{"formula": "Cu3Ru", "sg": "C2/m", "xc": "DFT (PBEsol)", "average volume per atom [Å3/atom]": 12.0}
{"formula": "Al2Mo", "sg": "I4_1/amd", "case": "biaxially strained by +1% in the (001) plane", "xc": "PET-OMAD-S (machine-learned potential)", "average volume per atom [Å3/atom]": 15.0}
{"formula": "Ga3ScO6", "sg": "Cm", "xc": "MACE-MPA-0 (machine-learned potential)", "average volume per atom [Å3/atom]": 10.9}
{"formula": "ordered Ge0.875Si0.125", "sg": "P3m1", "case": "biaxially strained by +0.5% in the (0001) plane", "xc": "MACE-MPA-0 (machine-learned potential)", "average volume per atom [Å3/atom]": 23.2}
{"formula": "spinel tin(IV) nitride", "xc": "DFT (PBE)", "average volume per atom [Å3/atom]": 13.6}
{"formula": "zinc-blende GaP", "sg": "F-43m", "case": "+2% uniaxial strain along [110]", "xc": "DFT-LDA", "average volume per atom [Å3/atom]": 20.1, "measured": "unstrained GaP (F-43m): volume = 20.24 Å³/atom (diffraction)"}
{"formula": "Pd2Co5Ni", "sg": "P3m1", "case": "biaxially strained by -3% in the (0001) plane", "xc": "MACE-MPA-0 (machine-learned potential)", "average volume per atom [Å3/atom]": 11.8}
{"formula": "α-chromic oxide", "case": "biaxially strained by +1% in the (11-20) plane", "xc": "rigid-ion Morse (force field)", "average volume per atom [Å3/atom]": 9.9, "measured": "unstrained Cr2O3 (R-3c): volume = 9.64 Å³/atom (diffraction)"}
{"formula": "Ni2Pt3Co3", "sg": "Pmm2", "xc": "DFT (PBEsol)", "average volume per atom [Å3/atom]": 12.3}
{"formula": "Ge3As4", "sg": "P-43m", "xc": "PBEsol+D3(BJ)", "average volume per atom [Å3/atom]": 21.9}
{"formula": "ordered Cd0.5Zn0.5S", "sg": "P-4m2", "xc": "DFT (PBEsol)", "average volume per atom [Å3/atom]": 21.7}
{"formula": "Mo2WZrN4", "sg": "P-3m1", "case": "biaxially strained by +2.4% in the (0001) plane", "xc": "PET-OMat-S (machine-learned potential)", "average volume per atom [Å3/atom]": 11.0}
{"formula": "VHfO4", "sg": "P-4m2", "xc": "SevenNet-l3i5 (machine-learned potential)", "average volume per atom [Å3/atom]": 10.7}
{"formula": "ordered Cd0.2Zn0.8Te", "sg": "I-4m2", "case": "under 4 GPa", "xc": "bond-order (force field)", "average volume per atom [Å3/atom]": 26.8}
{"formula": "Zn4PbTe5", "sg": "R3m", "xc": "PET-OMAD-S+D3(BJ) (machine-learned potential)", "average volume per atom [Å3/atom]": 29.8}
{"formula": "ordered PdNiGe0.5Si1.5", "sg": "Pm", "xc": "DFT (PBE)", "average volume per atom [Å3/atom]": 14.1}
{"formula": "FeHfGe", "sg": "P-62m", "xc": "SevenNet-0 (machine-learned potential)", "average volume per atom [Å3/atom]": 15.3}
{"formula": "Nb2HfN3", "sg": "I4/mmm", "xc": "MACE-MPA-0 (machine-learned potential)", "average volume per atom [Å3/atom]": 11.3}
{"formula": "HfZrSiGe", "sg": "Pm", "xc": "DFT (PBEsol)", "average volume per atom [Å3/atom]": 17.5}
{"formula": "Nb2TaN3", "sg": "C2/m", "case": "under 5 GPa", "xc": "PET-OMAD-S (machine-learned potential)", "average volume per atom [Å3/atom]": 10.3}
{"formula": "Lu2O2S (lutetium oxysulfide)", "sg": "P-3m1", "xc": "DFT (PBEsol)", "average volume per atom [Å3/atom]": 15.1}
{"formula": "Cu2PF", "sg": "P-4m2", "xc": "SevenNet-0 (machine-learned potential)", "average volume per atom [Å3/atom]": 13.3}
{"formula": "BiGaFe3Y", "sg": "P-6m2", "xc": "SevenNet-l3i5 (machine-learned potential)", "remark": "not the ground state", "average volume per atom [Å3/atom]": 19.0}
{"formula": "La2ScGaO6", "sg": "P21/c", "xc": "MACE-MPA-0 (machine-learned potential)", "average volume per atom [Å3/atom]": 12.8}